Calculated properties

Cd2Si2As3P (C2); r2SCAN+SOC; electrical conductivity per relaxation time σ/τ of the undoped material at 900 K 0.0010 ×10¹⁸ per Ω m s
Sc2GeAs (Cmcm); r2SCAN; T_c (μ* = 0.10) 0.00 K; T_c (μ* = 0.16) 0.00 K
Sr2FeAlO6 (P4/mmm); r2SCAN+U; root-mean-square displacement of oxygen along the c axis at 298 K 0.078 Å; O RMS displacement ⊥ c at 298 K 0.080 Å
InTaF6 (P1); r2SCAN; electronic dielectric constant 2.69; refractive index 1.64; birefringence Δn 0.030; below-gap reflectance 0.059; electronic polarisability 11.2 Å³ per formula unit; maximum polar-mode LO frequency ω_LO 681 cm^-1
AgNi2RuO6 (R3); r2SCAN+U and HSE06; maximum polar-mode LO frequency ω_LO 631 cm^-1
o-SiP2 (Pnma); r2SCAN+rVV10; per-axis rms displacement of Si atoms from equilibrium at 298 K 0.100 Å; per-axis rms displacement of P atoms from equilibrium at 298 K 0.103 Å
LaMn2Si2 (I4/mmm); PBEsol; intrinsic resistivity at 300 K 270.0 micro-ohm cm
AuIrS2 (R-3m); r2SCAN; wavenumber of the most intense infrared band 409 cm^-1; I_IR of the strongest band 16.3 km/mol; total intensity of the IR-active modes 31.2 km/mol; maximum polar-mode LO frequency ω_LO 410 cm^-1
BaSeO3 (P2_1/m); r2SCAN; first moment of the normalized barium partial phonon density of states 95 cm^-1; first moment of the normalized selenium partial phonon density of states 254 cm^-1; first moment of the normalized oxygen partial phonon density of states 394 cm^-1
Al4B6O15 (R3); r2SCAN; dE_g/dT due to thermal expansion at 300 K -0.04 meV/K; thermal-expansion term of the zero-point band-gap renormalisation -28 meV; lattice-expansion term of the band-gap renormalisation at 300 K -31 meV
Ag2MgSnS4 (P-42m), electrons; HSE06+SOC; thermopower S with 1e+18 carriers/cm³ at 600 K -421 μV K⁻¹; thermopower S with 1e+19 carriers/cm³ at 600 K -236 μV K⁻¹; thermopower S with 1e+20 carriers/cm³ at 600 K -107 μV K⁻¹
Ba2Cu(BO3)2 (C2/m), at T = 600 K; r2SCAN; cubic anharmonic force as a percentage of the harmonic force at classical thermal displacements 21; percent 4-phonon contribution to τ⁻¹ of heat-carrying phonons 27; percentage of lattice thermal conductivity from wave-like tunnelling 21
Ag2CdSnSeS3 (Cm); r2SCAN+SOC (remark: The undoped crystal's own electrons and holes change the coefficient by 10 μV/K or more up to 10¹⁸ per cm³ at 600 K and up to 10¹⁹ at 900 K, and the second set's often at heavier doping and lower temperature too. Those values, of which some even have their sign reversed, hang on the gap, and on giving electrons and holes the same relaxation time. r2SCAN usually makes a gap too narrow. HSE06 gives these bands a gap of 1.14 eV); Seebeck coefficient S of the undoped material in its most conductive direction at 300 K -356 μV K⁻¹; Seebeck coefficient S of the undoped material in its most conductive direction at 600 K -197 μV K⁻¹; Seebeck coefficient S of the undoped material in its most conductive direction at 900 K -127 μV K⁻¹; intrinsic Seebeck coefficient along the second most conductive axis at 300 K -842 μV K⁻¹; intrinsic Seebeck coefficient along the second most conductive axis at 600 K -401 μV K⁻¹; intrinsic Seebeck coefficient along the second most conductive axis at 900 K -259 μV K⁻¹
Ba2CeTaO6 (C2/m); r2SCAN+U; Ce local moment 0.93 μ_B
AuCN (P6mm); r2SCAN+rVV10 and r2SCAN; C11 35.3 GPa; C12 14.7 GPa; C13 15.3 GPa; C33 773 GPa; C44 1.9 GPa
RbZn(HSeO3)2Br (P2/c); r2SCAN; √⟨u_a²⟩ of H at 298 K 0.171 Å; √⟨u_b²⟩ of H at 298 K 0.191 Å; root-mean-square displacement of hydrogen along the c axis at 298 K 0.189 Å; √⟨u_a²⟩ of Se at 298 K 0.128 Å; √⟨u_b²⟩ of Se at 298 K 0.130 Å; root-mean-square displacement of selenium along the c axis at 298 K 0.099 Å
RbGdO2 (R-3m); r2SCAN; first moment of the normalized rubidium partial phonon density of states 95 cm^-1; first moment of the normalized gadolinium partial phonon density of states 135 cm^-1; first moment of the normalized oxygen partial phonon density of states 336 cm^-1
InAlO2 (R-3m); r2SCAN; first moment of the normalized indium partial phonon density of states 137 cm^-1; first moment of the normalized aluminum partial phonon density of states 408 cm^-1; first moment of the normalized oxygen partial phonon density of states 481 cm^-1
BaMg2Sn2 (P4/nmm); HSE06+SOC; electrical conductivity per relaxation time σ/τ of the undoped material at 300 K 200 ×10¹⁸ per Ω m s; electrical conductivity per relaxation time σ/τ of the undoped material at 600 K 200 ×10¹⁸ per Ω m s; electrical conductivity per relaxation time σ/τ of the undoped material at 900 K 200 ×10¹⁸ per Ω m s
Sr3Ca3As4P2 (P-62m), at 600 K; r2SCAN+rVV10; cubic anharmonic force as a percentage of the harmonic force at classical thermal displacements 28; percent 4-phonon contribution to τ⁻¹ of heat-carrying phonons 8; percentage of lattice thermal conductivity from wave-like tunnelling 10
antifluorite Na2O, p-type carriers; HSE06+SOC (remark: The holes are so heavy that they may hop rather than move in bands, which the calculation assumes); thermopower S with 1e+18 carriers/cm³ at 300 K 915 μV K⁻¹; thermopower S with 1e+19 carriers/cm³ at 300 K 717 μV K⁻¹; thermopower S with 1e+20 carriers/cm³ at 300 K 518 μV K⁻¹; thermopower S with 1e+21 carriers/cm³ at 300 K 321 μV K⁻¹
Ru2ZrSn (Fm-3m); r2SCAN; first moment of the normalized phonon density of states 176 cm^-1; Debye temperature from the first moment of the phonon density of states 338 K; largest frequency gap in the phonon band structure 0 cm^-1; zero-point energy (ZPE) 32.8 meV/atom; specific isochoric heat capacity c_v at T = 298 K 0.227 J/(g K)
BaS3 (P-42_1m); r2SCAN+rVV10 (remark: without LO-TO splitting); top zone-centre optical mode 468 cm^-1
Rb2MnSe2 (Ibam), at T = 300 K; r2SCAN+rVV10; median speed of heat-carrying phonons along the lowest-κ direction 0.97 km/s; median τ_ph (heat carriers, lowest-κ direction) 5.4 ps
CaCO3 (P321); r2SCAN; C11 152 GPa; C12 66.8 GPa; C13 58.8 GPa; C33 96.7 GPa; C44 24.2 GPa; C14 18.2 GPa
alpha-GeS; r2SCAN; mean optical dielectric constant 10.60; mean static relative permittivity ε_s 17.8; average polar optical phonon (POP) energy 37 meV; average phonon energy 23 meV; vs experiment: electronic permittivity = 14.8 (along c), static permittivity = 25.1 (along c)
OsO3F2 (P2_1/c); r2SCAN+rVV10; √⟨u_a²⟩ of F at 298 K 0.129 Å; √⟨u_b²⟩ of F at 298 K 0.136 Å; root-mean-square displacement of fluorine along the c axis at 298 K 0.125 Å
protoenstatite (MgSiO3), at T = 600 K; r2SCAN; median phonon group velocity (heat-carrying modes, κ_max direction) 3.4 km/s; τ_median of heat carriers along the axis of largest κ 0.87 ps
Cu2GeTe3 (Imm2); r2SCAN+SOC (remark: The undoped crystal's own electrons and holes change the coefficient by 10 μV/K or more up to 10²¹ per cm³ at 300 K, up to 10²¹ at 600 K and up to 10²¹ at 900 K, and the second set's often at heavier doping and lower temperature too. Those values, of which some even have their sign reversed, hang on the overlap, and on giving electrons and holes the same relaxation time. r2SCAN can close a real gap); σ_c/τ (undoped, 300 K) 33 ×10¹⁸ per Ω m s; σ_c/τ (undoped, 600 K) 34 ×10¹⁸ per Ω m s; σ_c/τ (undoped, 900 K) 36 ×10¹⁸ per Ω m s
Cu2HgSiSeS3 (Cm); r2SCAN+SOC (remark: The undoped crystal's own electrons and holes change the coefficient by 10 μV/K or more up to 10¹⁸ per cm³ at 600 K and up to 10¹⁹ at 900 K, and the second set's often at heavier doping and lower temperature too. Those values, of which some even have their sign reversed, hang on the gap, and on giving electrons and holes the same relaxation time. r2SCAN usually makes a gap too narrow. HSE06 gives these bands a gap of 1.39 eV); n_i(300 K) 1.2e+14 cm⁻³; n_i(600 K) 1.4e+17 cm⁻³; n_i(900 K) 2.2e+18 cm⁻³
AgGa(SeO4)2 (C2/m); r2SCAN; total (electronic + ionic) dielectric constant 8.7
CaSeO4·2H2O (C2/c), conduction electrons; r2SCAN+SOC; thermopower S with 1e+18 carriers/cm³ at 300 K -435 μV K⁻¹; thermopower S with 1e+19 carriers/cm³ at 300 K -242 μV K⁻¹; thermopower S with 1e+20 carriers/cm³ at 300 K -86 μV K⁻¹; thermopower S with 1e+21 carriers/cm³ at 300 K -20 μV K⁻¹